Simulation summary

We ran PBE on orthorhombic RuMoSr₂Ba₂O₈ (Amm2, #38) (+2% isotropic strain within the (001) plane) and found that its computed min. direct gap is 0.445 eV.

When SrCaTi2O6 (Cmmm) (+2% biaxial strain in the (001) plane) is calculated with HSE03, the computed min. direct gap is 3.302 eV.

When InAlPAs (R3m) (-1.5% biaxial strain in the (0001) plane) is calculated with r²SCAN, the computed min. direct gap is 1.309 eV.

We ran PBEsol on tetragonal AgLiCl₂ (P4/mmm, #123) and found that its computed min. direct gap is 2.080 eV.

When tetragonal Zn₂SSe (P4̄m2, #115) (+0.8% isotropic strain within the (110) plane) is calculated with PBEsol, the computed min. direct gap is 1.303 eV.

We ran PBE on cubic PdCs₂F₆ (Fm3̄m, #225) and found that its computed min. direct gap is 2.360 eV.

When YLuO3 (P3m1) (+1.2% biaxial strain in the (0001) plane) is calculated with PBE, the computed min. direct gap is 4.214 eV.

We ran r2SCAN+rVV10 on orthorhombic SnHf₂GeO₈ (Immm, #71) and found that its computed min. direct gap is 2.708 eV.

We ran GW (G0W0 from PBE) on tetragonal AgNaCl₂ (P4/mmm, #123) and found that its computed min. direct gap is 5.231 eV.

We ran HSE06 on W3MoO8 (P-6m2) and found that its computed min. direct gap is 1.892 eV.

We ran PBE+D3(BJ) on tetragonal Ag₂MgSiS₄ (I4̄, #82) (+4.5% isotropic strain within the (001) plane) and found that its computed min. direct gap is 1.889 eV.

We ran r²SCAN on LuScTa2Se8 (Cm) and found that its computed min. direct gap is 0.961 eV.

When trigonal SnGe₂SeTe₂ (P3m1, #156) (+1.5% isotropic strain within the (0001) plane) is calculated with HSE06@PBE, the computed min. direct gap is 0.485 eV.

When α-SnSe (Pnma) is calculated with LAK, the computed min. direct gap is 1.379 eV. Experiment gives it a smallest direct gap of 1.3 eV.

When cubic perovskite lithium metatantalate is calculated with HSE06@PBE, the computed min. direct gap is 4.899 eV. When LiTaO3 (R3c) is measured, the smallest direct gap is 4.9 eV (298 K).

We ran PBE0 on cubic SrTiO3 (Pm-3m) (started as Pm-3m) and found that its computed min. direct gap is 4.404 eV. In the lab, it shows a smallest direct gap of 3.77 eV (cubic perovskite, single crystal, 300 K, spectroscopic ellipsometry).

We ran HSE06@PBE on cubic disilver selenide (Pn3̄m, #224) and found that its computed min. direct gap is 2.607 eV. Experimentally, Ag2Se (P212121) has a band gap of 0.2 eV (polycrystal).

When rhombohedral Pb₂SSe (R3̄m, #166) is calculated with HSE06@PBE, the computed min. direct gap is 0.591 eV. In experiments on PbS0.5Se0.5 (alloy, Fm-3m), the band gap is 0.33 eV (300 K).

When rhombohedral ZnPbSSe (R3m, #160) is calculated with PBEsol0, the computed min. direct gap is 2.760 eV.

When MoWSSe3 (P3m1) (+3% uniaxial strain along [0001]) is calculated with B3LYP, the computed min. direct gap is 1.809 eV.

When rock-salt PbSe (Fm-3m) (-1% uniaxial strain along [111]) is calculated with mBJ, the computed min. direct gap is 0.999 eV. As measured, unstrained PbSe (rocksalt, Fm-3m) has a smallest direct gap of 0.29 eV (300 K).

When trigonal AlInN₂ (P3m1, #156) is calculated with LDA, the computed min. direct gap is 1.137 eV. In the lab, Al0.5In0.5N (alloy, wurtzite, P63mc) shows an optical gap of 2.56 eV (film, sputtered on sapphire, degenerate n-type 10^20-10^21 cm-3, Burstein-Moss shifted).

When orthorhombic SSeI₄ (Cmmm, #65) (0.5 GPa) is calculated with rev-vdW-DF2, the computed min. direct gap is 0.737 eV.

When monoclinic strontium aluminum tantalate (C2/m, #12) (+3% axial strain in the [010] direction) is calculated with PBE, the computed min. direct gap is 3.580 eV.

We ran HSE06@PBE on tetragonal sodium aluminium hydride (-4.5% (001) biaxial strain, out-of-plane dimension fixed) and found that its computed min. direct gap is 5.801 eV.

We ran PBE on MgZnSn2O6 (R3) and found that its computed min. direct gap is 2.167 eV.

We ran rev-vdW-DF2 on a two-dimensional (2D) nanosheet of WSeTe (biaxial strain ε∥ = +4.8%) and found that its computed min. direct gap is 0.933 eV.

When trigonal Zn₃BeTe₄ (P3m1, #156) is calculated with LDA, the computed min. direct gap is 1.623 eV.

When rhombohedral Zn₃CdSSe₃ (R3m, #160) is calculated with GLLB-SC, the computed min. direct gap is 2.234 eV.

We ran GLLB-SC on orthorhombic BaSi₆N₈ (Imm2, #44) (applied [001]–[010] shear of +3.6%) and found that its computed min. direct gap is 6.017 eV.

We ran HSE06 on trigonal HgPbSeTe (P3m1, #156) and found that its computed min. direct gap is 0.695 eV.

When rhombohedral Ga₂SeS (R3m, #160) is calculated with PBE0@PBE, the computed min. direct gap is 2.512 eV.